First-principles data

beta-WB (Cmcm), (150) facet by r²SCAN -> surface energy per unit area 2.79 J m-2
delafossite CuScO2 (R-3m) by r²SCANh -> calculated minimum direct energy gap 3.29 eV, calculated density 4.60 g/cm3, decomposition energy (negative if stable) 0 meV atom⁻¹ [experiment: optical gap = 3.88 eV (3-layer polytype, powder, UV-vis absorption spectra)]